Computed values

Crystal, Space group, Case, Functional, Remark, Result, experiment
MoBr6, "P-31m, No. 162", external pressure of 1.5 GPa, PET-MAD-S 1.6+D3(BJ) (machine-learned potential), -, lowest zone-centre optic mode frequency (negative when imaginary) 55.89 cm-1, -
ZnHgCd4S6, "P3m1, No. 156", -, r²SCAN, -, lowest zone-centre optic mode frequency (negative when imaginary) 21.16 cm-1, -
HfZr2S2Se4, P3m1, at 3 GPa, MACE-MPA-0+D3(BJ) (machine-learned potential), without LO-TO splitting, top zone-centre optical mode 326 cm-1, -
H2InI3Br2, "P1, No. 1", -, RS-DDH, -, computed E_g 4.36 eV, -
Y4MgZn, P4/mmm, -, HSE06, without LO-TO splitting, top zone-centre optical mode 237 cm-1, -
In5N4Sb, "I-4, No. 82", -, HSE06, -, E_f 0.21 eV per atom, -
Al4AuRu3, "Pmmm, No. 47", -, WC, -, density of electronic states g(E) within roughly 0.2 eV on either side of the Fermi level 0.219 states/eV per atom, -
lanthanum arsenate, "I41/amd, No. 141", -, PET-OMat-S (machine-learned potential), -, atomic volume 15.4 Å³/atom, -
Ga3Co2Mn, "P4/mmm, No. 123", -, r²SCAN, -, a 2.788 Å; c-axis lattice parameter 9.524 Å; ρ 8.570 g/cm^3; nearest-neighbor distance averaged over all atoms 2.499 Å; shortest Mn–neighbor distance in the first coordination shell 2.667 Å; largest Mn–ligand distance in the first coordination shell 2.788 Å, -
Mg2Pb3S3Se2, R-3m, +2% biaxial strain in the (10-10) plane, HISS, -, computed E_g^dir 1.728 eV; strain energy per atom 6.278 meV/atom; avg. in-plane stress (+ = tension) 2.068 GPa, -
AlIn4N2Sb3, "R3m, No. 160", same cell size and shape as In4AlN2As3, r²SCAN, doubtful, density of electronic states g(E) within roughly 0.2 eV on either side of the Fermi level 0.157 states/eV per atom, -
titanium ditelluride, "P63mc, No. 186", under biaxial strain of +1.5% in the (0001) plane, rVV10, -, computed E_g 0.00 eV, "unstrained TiTe2 (P-3m1): band gap = 0 eV (metallic, no gap)"